Simulation summary

ZnCdN$_{12}$ (P1, triclinic) | PBEsol | static permittivity 5.8
NaPbIrH$_{6}$ (P3m1, trigonal) | LDA | hole mass (harmonic mean over directions) 0.706 m_e | shear modulus (Hill average) 7.79 GPa | Young's modulus (Hill average) 21.40 GPa | elastic constant C11 71.51 GPa | elastic constant C12 25.47 GPa
KCuCl$_{2}$ (I$\bar{4}$2d, tetragonal), -0.75% (001) biaxial strain | CHGNet 0.3.0 (machine-learned potential) | energy relative to the unstrained cell 0.403 meV/atom | mean in-plane stress, positive in tension -0.348 GPa
RuAu (P4/nmm, tetragonal) | AM05 (remark: doubtful: it includes the strain energy of another functional's geometry) | energy of formation 0.19 eV per atom
TaNbCN (Pmm2, orthorhombic), constrained to the TaWCN lattice | PBEsol | electron-phonon coupling constant λ 0.383 | electrons' mean free path at 300 K 6.368 nm
Sn$_{3}$O$_{4}$ (tritin tetraoxide) (P2$_{1}$/c, monoclinic), +1% uniaxial strain parallel to [001] | HSE12s | computed smallest direct gap 2.696 eV
K$_{2}$NaIrH$_{6}$ (Fm$\bar{3}$m, cubic) | LDA | volume 12.2 Å³ per atom
Sr$_{2}$AgMg (Amm2, orthorhombic) | MS-PBEl | density of states within about 0.2 eV of the Fermi level 0.753 states/eV per atom | mean Fermi velocity 4.546 10⁵ m/s
In$_{5}$PAs$_{4}$ (I$\bar{4}$m2, tetragonal) | LDA (remark: without LO-TO splitting) | top optical phonon 309 cm⁻¹
Ge$_{3}$S$_{2}$Se$_{2}$Te$_{2}$ (P3m1, trigonal), constrained to the Sn$_{3}$S$_{2}$Se$_{2}$Te$_{2}$ lattice | LDA+SOC | density of states within about 0.2 eV of the Fermi level 0.494 states/eV per atom
cristobalite-type boron arsenate | GW (G0W0 from r2SCAN) | computed smallest direct gap 8.479 eV
ZrTe (zirconium monotelluride) (P$\bar{6}$m2, hexagonal) | r²SCAN | volume 24.3 Å³ per atom [observed: volume 23.68 Å³/atom (diffraction)]
TaV$_{3}$WRu (Imm2, orthorhombic) | LDA | density of states within about 0.4 eV of the Fermi level 0.712 states/eV per atom
Au$_{3}$AlRh$_{2}$S$_{6}$ (C2/m, monoclinic) | PBEsol | mean electron mass 0.52 electron masses
LiICl$_{2}$ (R$\bar{3}$m, rhombohedral) | rMS-RPBEl (remark: doubtful: it relaxed to a cell whose proportions differ from the given one's by over 8%) | computed band gap 2.62 eV
Mg5Hg2S6Se (Imm2) | PET-OMat-S (machine-learned potential) (remark: without LO-TO splitting) | top optical phonon 375 cm⁻¹
Li$_{3}$Cl$_{2}$At (Imm2, orthorhombic), +1.2% (001) biaxial strain | HISS | computed band gap 4.62 eV
Sr2MnO4 (I4/mmm), -1.2% biaxial strain in the (100) plane | PBEsol (remark: not the ground state) | net moment 0.43 μB per atom
GaAsO$_{3}$ (R3m, rhombohedral) | LDA | volume 12.2 Å³ per atom
NiFBr (P2$_{1}$/m, monoclinic) | BEEF-vdW | net moment 0.67 μB per atom
MgAs$_{4}$ (P2$_{1}$/c, monoclinic) | HSE06 | highest zone-centre vibration of the computed cell 289.6 cm⁻¹
Au$_{2}$AgNiIn$_{2}$ (C2, monoclinic), +1% (010) biaxial strain | PET-OMat-S (machine-learned potential) | energy relative to the unstrained cell 1.211 meV/atom | mean in-plane stress, positive in tension 1.014 GPa
Tl$_{2}$CdZnF$_{6}$ (Fm$\bar{3}$m, cubic), constrained to the Cs$_{2}$CdZnF$_{6}$ lattice | HSE06 (remark: without LO-TO splitting) | top optical phonon 442 cm⁻¹
MgCdPb$_{2}$As$_{4}$ (I$\bar{4}$, tetragonal), constrained to the MgCdPb$_{2}$P$_{4}$ lattice | r²SCAN (remark: doubtful: the gap is so narrow that the bands may be crossed or inverted) | computed smallest direct gap 0.069 eV